First-principles data

When GaSe0.5S0.5 (alloy, layered hexagonal, P63/mmc) is measured, the highest zone-centre phonon is 340 cm⁻¹ (Raman spectroscopy). Calculations on ordered GaSe₀.₅S₀.₅ (space group P-6m2) with PBE+D3(BJ) (remark: without LO-TO splitting) yield a top optical phonon of 340 cm⁻¹.
With PET-OMAD-S (machine-learned potential), we obtain for Ag₂PdH₄ (space group I4/mmm) (remark: without LO-TO splitting) a top optical phonon of 1629 cm⁻¹.
With PET-OMat-S (machine-learned potential), we obtain for HfVO₄ (space group Cm) (remark: without LO-TO splitting) a top optical phonon of 860 cm⁻¹.
Calculations on FeCo (space group Pm-3m) (at the lattice parameters of TiCo) with GGA-PBE (remark: doubtful; without LO-TO splitting) yield a top optical phonon of 181 cm⁻¹.
With GGA-PBEsol, we obtain for ordered Ge₀.₃₇₅Si₀.₆₂₅ (space group Pmm2) (remark: without LO-TO splitting) a top optical phonon of 475 cm⁻¹.
Calculations on MgZr₂P₃Cl (space group P4/mmm) with MACE-MPA-0 (machine-learned potential) (remark: without LO-TO splitting) yield a top optical phonon of 273 cm⁻¹.
Calculations on ZnTiIr₂ (space group Fm-3m) with DFT-LDA (remark: without LO-TO splitting) yield a top optical phonon of 252 cm⁻¹.
Calculations on zinc silicon nitride (ZnSiN₂) (space group P3m1) (P = 1.5 GPa) with GGA-PBE (remark: without LO-TO splitting) yield a top optical phonon of 994 cm⁻¹.
Calculations on Au₅HBr₄ (space group I4/mmm) with rVV10 (remark: without LO-TO splitting) yield a top optical phonon of 153 cm⁻¹.
Calculations on LaRu₂Si₂ (space group I4/mmm) with GGA-PBE (remark: without LO-TO splitting) yield a top optical phonon of 384 cm⁻¹.
With EAM (force field), we obtain for Fe₂CoNi (space group P4/mmm) (at the lattice parameters of Fe₂CoPd) (remark: without LO-TO splitting) a top optical phonon of 234 cm⁻¹.
As measured, unstrained BaF2 (fluorite, Fm-3m) has a highest zone-centre phonon of 240.9 cm⁻¹ (single crystal, 300 K, Raman spectroscopy). Calculations on barium fluoride (BaF₂) (space group Fm-3m) (at the lattice parameters of SrF₂) with GGA-PBEsol (remark: doubtful; without LO-TO splitting) yield a top optical phonon of 340 cm⁻¹.
With PET-MAD-S 1.6 (machine-learned potential), we obtain for NbBi (space group I4₁md) (+0.8% biaxial strain parallel to (001)) (remark: without LO-TO splitting) a top optical phonon of 219 cm⁻¹.
With DFT-LDA, we obtain for L12 CrPt₃ (remark: without LO-TO splitting) a top optical phonon of 208 cm⁻¹.
Calculations on Ga₅AlN₆ (space group R3) with r²SCAN (remark: without LO-TO splitting) yield a top optical phonon of 705 cm⁻¹.
Calculations on CuPt-ordered GaP₀.₅As₀.₅ (space group R3m) with PET-OMAD-S (machine-learned potential) (remark: without LO-TO splitting) yield a top optical phonon of 347 cm⁻¹.
Calculations on LaScAl₂O₆ (space group P-3m1) with GGA-PBEsol (remark: without LO-TO splitting) yield a top optical phonon of 840 cm⁻¹.
With PET-OMat-S (machine-learned potential), we obtain for ordered Ta₀.₂Nb₀.₈C (space group C2/m) (remark: without LO-TO splitting) a top optical phonon of 626 cm⁻¹.
Calculations on rock-salt hafnium nitride with GGA-PBE (remark: without LO-TO splitting) yield a top optical phonon of 487 cm⁻¹.
With CHGNet 0.3.0 (machine-learned potential), we obtain for Ag₂InSbO₅ (space group P4mm) (remark: without LO-TO splitting) a top optical phonon of 747 cm⁻¹.
As measured, RbCl (Fm-3m) has a highest zone-centre phonon of 118 cm⁻¹ (film, far-infrared transmission). Calculations on B1 rubidium chloride with DFT-LDA (remark: without LO-TO splitting) yield a top optical phonon of 138 cm⁻¹.
As measured, InN (F-43m) has a highest zone-centre phonon of 457 cm⁻¹ (film, Raman scattering). Calculations on wurtzite indium nitride (space group P6₃mc) (biaxially strained by +1.5% in the (10-10) plane, cell otherwise fixed) with GFN1-xTB (tight binding) (remark: without LO-TO splitting) yield a top optical phonon of 419 cm⁻¹.
With GFN1-xTB (tight binding), we obtain for ordered AlP₀.₇₅As₀.₂₅ (space group Cm) (remark: without LO-TO splitting) a top optical phonon of 395 cm⁻¹.
Calculations on RuCo₄Ni₂ (space group Cm) with PET-OMat-S (machine-learned potential) (remark: without LO-TO splitting) yield a top optical phonon of 259 cm⁻¹.